| Crystal | Symmetry | System | lab value | Method | Mean atomic volume [A^3/atom] |
|---|---|---|---|---|---|
| rhombohedral LaAlO3 | R-3c | - | volume 10.85 Å³/atom (diffraction) | r2SCAN meta-GGA | 10.9 |
| PmErIn2Te4 | R-3m | - | - | r2SCAN meta-GGA | 34.4 |
| sodium metasilicate (Na2SiO3) | Cmc21, #36 | - | volume 12.58 Å³/atom (diffraction) | r2SCAN meta-GGA | 12.7 |
| CaNaSb | F-43m, #216 | - | - | r2SCAN meta-GGA | 33.2 |
| CaSiH6 | F-43m, #216 | - | - | r²SCAN+rVV10 | 9.7 |
| AcGeTe6 | Cm, #8 | - | - | r²SCAN+D4 | 32.6 |
| GaTc7Hf | Fmm2, #42 | without spin polarization | - | r2SCAN meta-GGA | 14.8 |
| SnIrAs | P21/c, #14 | - | - | HSE06 hybrid DFT | 19.0 |